DFT results

Q: What does PBEsol give for the (11-20) surface of InGa2AlP4 (P3m1) (3.9 Å film)?
A: The ionization potential (IP) is 5.81 eV.

Q: What does LDA give for the Al3B2As5 (11-20) surface (#160) (7.5 Å thick layer)?
A: The ionization potential (IP) is 5.35 eV.

Q: What does HISS give for the Rb2CuTaSe4 (010) surface (#70) (17.3 Å thick layer)?
A: The ionization potential (IP) is 5.31 eV.

Q: What does r2SCAN give for the (010) surface of RbHS (P21/m) (20.2 Å film)?
A: The ionization potential (IP) is 4.84 eV.

Task: estimate the HSE06 result for the (11-20) surface of InGeGaTe3 (P3m1) (4.2 Å film) (remark: doubtful: this k-mesh is coarse for a metal).
Answer: ionization potential (IP) 5.30 eV

Task: estimate the HISS result for the (100) surface of K2CaSn2S4 (C2/m) (19.5 Å film).
Answer: ionization potential (IP) 4.52 eV

Q: What does HSE06 give for the (010) surface of Sc4GaN5 (Immm) (8.9 Å film)?
A: The ionization potential (IP) is 4.33 eV.

Q: What does LDA give for a sheet of Tl2O (R-3m) (2 layers)?
A: The ionization potential (IP) is 4.92 eV.

Q: What does HSE06 give for the B4PAsSb2 (11-20) surface (#160) (7.0 Å thick layer)?
A: The ionization potential (IP) is 5.51 eV.

Task: estimate the r2SCAN result for the KZrSe2F (010) surface (#11) (5.7 Å thick layer).
Answer: ionization potential (IP) 4.96 eV

Q: What does r2SCAN give for the BaSrZnP2 (100) surface (#36) (6.4 Å thick layer)?
A: The ionization potential (IP) is 3.66 eV.

Task: estimate the LDA result for an atomically thin sheet of TeAsCl (#186) (2-layer slab) (remark: doubtful).
Answer: ionization potential (IP) 7.17 eV

Q: What does HSE06 give for the TlO3Cl (11-20) surface (#160) (6.0 Å thick layer)?
A: The ionization potential (IP) is 7.34 eV.

Q: What does HSE06 give for the BaHfWN4 (100) surface (#11) (10.8 Å thick layer)?
A: The ionization potential (IP) is 5.33 eV.

Task: estimate the r2SCAN+D3(BJ)-ATM result for the Sc2InAlN4 (110) surface (#123) (6.7 Å thick layer).
Answer: ionization potential (IP) 3.99 eV

Task: estimate the LDA result for an atomically thin sheet of In2Ga4Te3Se3 (#8) (2-layer slab) (remark: doubtful).
Answer: ionization potential (IP) 5.53 eV

Task: estimate the r2SCAN+D3(BJ) result for an atomically thin sheet of Hf2S2SeTe (#6) (2-layer slab) (remark: doubtful).
Answer: ionization potential (IP) 5.25 eV

Task: estimate the GAM result for a slab model of the (001) surface of HfSnO4 (roughly 10 angstroms thick, using the ordered phase's crystallographic axes, outermost oxygen atoms replaced by selenium).
Answer: ionization potential (IP) 6.21 eV

Q: What does MVS give for the Mg3BN3 (0001) surface (#176) (11.2 Å thick layer)?
A: The ionization potential (IP) is 5.17 eV.

Q: What does HSE06 give for a slab model of the (11-20) surface of FrCrSe2 (roughly 8 angstroms thick, using the ordered phase's crystallographic axes, outermost francium atoms replaced by sodium)?
A: The ionization potential (IP) is 4.54 eV.

Q: What does HSE06 give for the (100) surface of GdCuOSe (P4/nmm) (3.9 Å film)?
A: The ionization potential (IP) is 4.61 eV.

Q: What does PBEsol give for the Mg2SiO4 (010) surface (#70) (11.6 Å thick layer)?
A: The ionization potential (IP) is 7.28 eV.

Task: estimate the LAK result for the ZnTe (110) surface (12.8 Å thick layer).
Answer: ionization potential (IP) 5.37 eV
When the (110) surface of ZnTe (F-43m) is measured, the ionisation energy is 5.76 eV ((110) face).

Task: estimate the r2SCAN result for the Ca4PbTe5 (100) surface (#139) (9.0 Å thick layer).
Answer: ionization potential (IP) 4.72 eV